First-principles data

TaNb2W3 (space group P4/mmm) by SG4 -> mean atomic volume 17 A^3/atom
PtO (space group P42/mmc) by DFT (r2SCAN) (remark: doubtful: two programs disagree under PBEsol) -> mean atomic volume 13 A^3/atom [observed: volume 12.34 Å³/atom (diffraction)]
GaIrLi<sub>2</sub> (space group F-43m) by HISS -> mean atomic volume 13 A^3/atom [observed: GaIrLi2 (Fm-3m): volume 13.77 Å³/atom (diffraction)]
AgCoSc<sub>2</sub> (space group P4/mmm) by DFT (PBEsol) -> mean atomic volume 17 A^3/atom
BaAgP (space group P63/mmc) by SCAN+rVV10 -> mean atomic volume 26 A^3/atom [observed: volume 25.76 Å³/atom (diffraction)]
Fe<sub>2</sub>CaSi<sub>2</sub> (space group I4/mmm), uniaxial [100] strain of +2% by hybrid DFT (HSE06) (remark: doubtful) -> mean atomic volume 17 A^3/atom
AlMgIr<sub>2</sub> (space group P4/mmm) by HSE03 -> mean atomic volume 14 A^3/atom
HgBa<sub>2</sub>Ge (space group Fm-3m) by DFT (r2SCAN) -> mean atomic volume 34 A^3/atom
Mo<sub>3</sub>As (space group Pm-3n) by hybrid DFT (HSE06) -> mean atomic volume 15 A^3/atom
SbSBr (space group P3m1) by r²SCAN+D3(BJ) -> mean atomic volume 28 A^3/atom [observed: SbSBr (Pnma): volume 26.18 Å³/atom (diffraction)]
AlInTiHf (space group P4mm) by DFT (PBEsol) -> mean atomic volume 18 A^3/atom
IrTi (space group Cmcm) by OFR2 -> mean atomic volume 15 A^3/atom [observed: IrTi (P4/mmm): volume 14.74 Å³/atom (diffraction)]
VNa<sub>3</sub>O<sub>4</sub> (space group P-43m) by LAK -> mean atomic volume 15 A^3/atom
MgTlCl3 (space group Pm-3m) by vdW-DF-cx -> mean atomic volume 25 A^3/atom
SnTi<sub>3</sub>O<sub>8</sub> (space group C222) by hybrid DFT (HSE06) -> mean atomic volume 12 A^3/atom
Al<sub>6</sub>PtSi<sub>2</sub> (space group P-62m) by DFT (PBEsol) -> mean atomic volume 16 A^3/atom